DFT results

- Cs2SrPb2Se4 [C2/m]: DFT (PBEsol) lowest optical phonon frequency at Γ (imaginary shown as negative) 27.32 cm^-1
- TaSnS2Se2 [P3m1]: rVV10 enthalpy of formation -0.49 eV per atom
- Be5Cu [F-43m], fixed Be5Pd cell: DFT (PBEsol) ρ(300 K) 9.2 micro-ohm cm
- TiPd [P4/nmm]: r2SCAN+SOC V/N 15.7 Å³/atom [measured: TiPd (Pm-3m): volume = 16.08 Å³/atom (diffraction)]